{"formula": "Ge3Si3N8", "sg": "P-6", "case": "-1.6% biaxial strain in the (0001) plane", "xc": "HSE06@PBE", "calculated VBM–CBM gap [eV]": 4.9}
{"formula": "YAlO3 (yttrium orthoaluminate)", "sg": "R32", "case": "at 2 GPa", "xc": "DFT (PBEsol)", "remark": "without LO-TO splitting", "maximum zone-center phonon frequency (no LO-TO splitting) [1/cm]": 705}
{"formula": "CrCl3 (chromium trichloride)", "case": "isolated sheet", "xc": "MS2", "net magnetization [μ_B/atom]": 0.8}
{"formula": "MnBr2 (manganese bromide)", "case": "isolated sheet, +1.5% biaxial strain in its plane", "xc": "DFT (PBEsol)", "conduction band minimum below the vacuum level [eV]": 4.4}
{"formula": "Ta3Nb2VN6", "sg": "P3", "case": "+2.4% biaxial strain in the (0001) plane", "xc": "optB86b-vdW", "density of states N(E) averaged over approximately EF ± 0.4 eV [states/eV per atom]": 0.163}
{"formula": "Ba2TiVS6", "sg": "P-3m1", "xc": "DFT-LDA", "net magnetization [μ_B/atom]": 0.0}
{"formula": "WC-type niobium mononitride", "sg": "P-6m2", "xc": "r2SCAN meta-GGA", "E_f [eV/atom]": -1.3, "experiment": "NbN (phase not stated): formation enthalpy -235.1 kJ/mol, or -1.218 eV/atom (298 K)"}
{"formula": "HfMoO5", "sg": "Pm", "xc": "DFT (PBEsol)", "volume per atom [Å^3/atom]": 13}
{"formula": "Pt2Pd2GeSi3", "sg": "Pm", "xc": "r2SCAN meta-GGA", "volume per atom [Å^3/atom]": 15}
{"formula": "TaVSe5", "sg": "I4mm", "case": "at 4.5 GPa", "xc": "DFT (PBE)", "change in cell volume [%]": -12.00}
{"formula": "TaGaB4", "sg": "Pmmm", "xc": "DFT (PBE)", "remark": "without LO-TO splitting", "maximum zone-center phonon frequency (no LO-TO splitting) [1/cm]": 817}
{"formula": "ScZnAlO4", "sg": "R3m", "case": "-3% biaxial strain in the (0001) plane, other dimensions held", "xc": "PET-MAD-S 1.6 (machine-learned potential)", "E_strain [meV per atom]": 27.19, "mean in-plane stress σ∥ (positive = tensile) [GPa]": -14.56}
{"formula": "Sr2HfTiO6", "sg": "P4/m", "xc": "DFT (PBE)", "remark": "doubtful: it includes the strain energy of another functional's geometry", "E_f [eV/atom]": -3.2}
{"formula": "PbSi5C6", "sg": "Cm", "xc": "GLLB-SC", "orientationally averaged effective hole mass (harmonic average) [m_e]": 0.546}
{"formula": "Pt2AlO4", "sg": "Fd-3m", "xc": "MACE-MPA-0 (machine-learned potential)", "remark": "without LO-TO splitting", "maximum zone-center phonon frequency (no LO-TO splitting) [1/cm]": 670}
{"formula": "YPdSb", "sg": "F-43m", "case": "on the lattice of YNiSb", "xc": "SevenNet-l3i5+D3(BJ) (machine-learned potential)", "bulk modulus B [GPa]": 133}
{"formula": "In2Al3As5", "sg": "C2", "xc": "PBE0@PBE", "calculated VBM–CBM gap [eV]": 2.4}
{"formula": "B5AlSb6", "sg": "Cm", "xc": "SevenNet-0 (machine-learned potential)", "G_Hill [GPa]": 32.37, "VRH-averaged elastic modulus E [GPa]": 87.47, "Poisson's ratio (Voigt–Reuss–Hill average)": 0.351, "estimated Vickers hardness (empirical correlation) [GPa]": 4.888, "vL (polycrystal) [km/s]": 4.979, "S-wave velocity of the polycrystalline material [km/s]": 2.386}
{"formula": "GaB3N2As2", "sg": "Pmm2", "xc": "rev-vdW-DF2", "maximum distance from Ga to its first-shell neighbors [Å]": 1.811}
{"formula": "Al3Ti2", "sg": "R-3m", "xc": "DFT (PBE)", "density [g cm⁻³]": 3.465, "average nearest-neighbor distance [Å]": 2.812, "lattice parameter along the a axis [Å]": 2.944, "unit-cell edge length c [Å]": 33.84, "mean bond length between the Ti site and its 12 nearest neighbours [Å]": 2.885}
{"formula": "MoSeS (molybdenum sulfide selenide)", "sg": "P-3m1", "case": "+3.6% biaxial strain in the (0001) plane, other dimensions held", "xc": "GFN1-xTB (tight binding)", "remark": "doubtful: it relaxed to a cell whose proportions differ from the given one's by over 8%", "calculated VBM–CBM gap [eV]": 0.6, "experiment": "MoSeS (P3m1): band gap 1.96 eV (film, 1 layer, 13 K, scanning tunnelling spectroscopy)"}
{"formula": "NbSi2C2Sn", "sg": "Imm2", "case": "at 3 GPa", "xc": "r2SCAN meta-GGA", "lattice parameter along the a axis [Å]": 3.002, "unit cell dimension b [Å]": 3.062, "unit-cell edge length c [Å]": 18.92, "density [g cm⁻³]": 5.571, "average nearest-neighbor distance [Å]": 2.041}
{"formula": "SrCaGaTaO6", "sg": "I-4", "case": "+1.2% biaxial strain in the (001) plane", "xc": "DFT (PBEsol)", "calculated VBM–CBM gap [eV]": 4.2}
{"formula": "ordered InSe0.5S0.5", "sg": "Pmn21", "case": "at 6 GPa", "xc": "GLLB-SC", "calculated VBM–CBM gap [eV]": 0.4}